r²SCAN gives ZrVCN (P4/mmm) (on the lattice of ZrNbCN) (remark: doubtful) an incompressibility of 174 GPa.
SevenNet-l3i5 (machine-learned potential) gives WMoN2 (Pmm2) an incompressibility of 340 GPa.
PBEsol gives CSi5 (P3m1) an incompressibility of 102 GPa.
PET-OMat-S (machine-learned potential) gives rocksalt tantalum carbide (Fm-3m) an incompressibility of 323 GPa. Measurements on TaC (Fm-3m) find a bulk modulus of 330 GPa (298 K, isothermal).
SevenNet-0 (machine-learned potential) predicts that HgCd3S3Se (P3m1) has an incompressibility of 48 GPa.
EAM (force field) gives WMo3 (P-1) an incompressibility of 292 GPa.
SevenNet-l3i5 (machine-learned potential) predicts that InGaScAlS6 (R3) has an incompressibility of 83 GPa.
MACE-MPA-0 (machine-learned potential) predicts that In6NP3Sb2 (P3m1) has an incompressibility of 57 GPa.
MACE-MPA-0 (machine-learned potential) gives Sn3C2Ge (P3m1) an incompressibility of 81 GPa.
PBEsol predicts that RuNiSi2 (P21) has an incompressibility of 232 GPa.
MACE-MPA-0 (machine-learned potential) predicts that Sn2CdZnO4 (Pm) has an incompressibility of 53 GPa.
MACE-MPA-0 (machine-learned potential) gives TiSi3C4 (P3m1) an incompressibility of 191 GPa.
PET-OMAD-S (machine-learned potential) gives Ag2Hg (I4/mmm) an incompressibility of 92 GPa.
rVV10 gives MnMgCl2Br2 (C2/m) an incompressibility of 23 GPa.
rigid-ion Morse (force field) gives MgZn4O5 (I-4m2) an incompressibility of 145 GPa.
GFN1-xTB (tight binding) gives zincblende gallium arsenide an incompressibility of 56 GPa. In experiments on it, the bulk modulus is 74.8 GPa.